DFT results

[LDA against the same structure relaxed again] LaRuSi2 [Cmcm, no. 63], compare: structure: energy in LDA above the lower structure in its try's report = 11 meV per atom
[r2SCAN+rVV10] LaRuSi [P4/nmm, no. 129]: net magnetic moment = 0.00 μB/atom
[r2SCAN meta-GGA] As3CoMn2 [P6_3/mmc, no. 194]: calculated band gap = 0.00 eV
[r2SCAN meta-GGA] AlBiO3 [R-3, no. 148]: volume = 15.0 Å³/atom
[r2SCAN meta-GGA] (12-32) Bi4Br9Ca12K3Se3 surface [R32, no. 155]: surface energy = 0.34 J/m2
[HSEsol] calcium ferrite-type magnesium aluminate [Pnma, no. 62]: formation energy = -3.12 eV/atom; vs experiment: MgAl2O4 (spinel, Fd-3m): formation enthalpy = -3.4041 eV/atom (298.15 K, about 15% inversion)
[r2SCAN+rVV10] (0 1 0) As4In4Te5Zn5 surface [Imm2, no. 44]: ionization energy = 5.20 eV
[r2SCAN meta-GGA] CsS6Sc3Zr [P2_1/m, no. 11]: density = 3.35 g/cm³, energy above competing phases = 53 meV/atom, cohesive energy = 5.34 eV/atom, states at Fermi level = 0.26 per eV per atom
[r2SCAN meta-GGA] Ir2Pt3W3 [Amm2, no. 38]: density = 21.05 g/cm³, energy above competing phases = 89 meV/atom, cohesive energy = 7.15 eV/atom, states at Fermi level = 0.53 per eV per atom
[BEEF-vdW] Ge6Lu2Ni [C2/m, no. 12], H interstitial defect: change of the cell's net moment with one H atom added = 0.00 μB
[r2SCAN meta-GGA] (0 0 1) As3Cs2Na3SeW surface [P2_1/c, no. 14]: surface energy = 0.33 J/m2
[r2SCAN+rVV10] Zn3Ge5Te9 [P3m1], (0001) surface: surface energy = 0.20 J/m2
[r2SCAN meta-GGA] PtTa4Zn2 [Immm, no. 71]: density = 15.17 g/cm³, cohesive energy = 5.93 eV/atom, states at Fermi level = 0.622 per eV per atom
[r2SCAN meta-GGA] As2YZr [R-3m, no. 166]: density = 6.16 g/cm³, energy above competing phases = 26 meV/atom, cohesive energy = 5.44 eV/atom, states at Fermi level = 0.44 per eV per atom
[HSE06 hybrid DFT] half-Heusler PdSbY: calculated least direct gap = 1.33 eV, calculated band gap with spin-orbit coupling = 0.33 eV
[r2SCAN+rVV10] SbTe2 [C2/m, no. 12]: net magnetic moment = 0.00 μB/atom
[r2SCAN meta-GGA] W4Re [I4/m]: shear modulus = 162 GPa, Young's modulus = 419 GPa
[HSE06 hybrid DFT] AgZn2(AsO4)2 [P-1]: calculated least direct gap = 2.27 eV, calculated band gap with spin-orbit coupling = 2.23 eV
[r2SCAN meta-GGA] C5Hf2Nb4Ti [P3m1, no. 156], neutral C vacancy, C-rich limit: formation energy = 1.60 eV
[r2SCAN meta-GGA] Ru4Ga3Ge4 [P-4c2]: volume = 14.8 Å³/atom
[r2SCAN+rVV10] (1 1 2) D022 vanadium trialuminide surface: work function = 4.41 eV
[r2SCAN+rVV10] ClGaS3Sb2Se [P2_1/m, no. 11]: formation energy = -0.56 eV/atom
[r2SCAN meta-GGA] hexagonal tantalum disilicide: shear modulus = 157 GPa, Young's modulus = 373 GPa; vs experiment: shear modulus = 151 GPa (295 K, resonant ultrasound spectroscopy), Young's modulus = 359 GPa (295 K, resonant ultrasound spectroscopy)
[r2SCAN meta-GGA] Ru7Si6Tb4 [Im-3m, no. 229]: bulk modulus = 156 GPa
[r2SCAN meta-GGA] Mn3N [P6322], (10-10) surface: surface energy = 1.48 J/m2
[r2SCAN meta-GGA] DyOCl [R-3m]: bulk modulus = 30 GPa
[r2SCAN meta-GGA] C8PbTe7Zr16 [P-6m2, no. 187]: volume = 18.3 Å³/atom
[DFT (PBEsol)] (0 0 1) GeScTi surface [P4/nmm, no. 129]: surface energy = 1.03 J/m2
[HSE06 hybrid DFT] BiF7OTe [Cc, no. 9]: calculated band gap = 5.26 eV
[HSE06, as a correction to r2SCAN+rVV10] (0 0 1) Cd7ClHOS6Se2Zn2 surface [P2_1/m, no. 11]: ionisation energy by HSE06 at the most stable face = 7.40 eV
[r2SCAN+rVV10] K2Te14Zn13 [P-4m2, no. 115]: formation energy = -0.59 eV/atom
[r2SCAN+rVV10] Rb2NaLiCa4I12 [P21/c]: density = 3.91 g/cm³, energy above competing phases = 15 meV/atom, cohesive energy = 3.27 eV/atom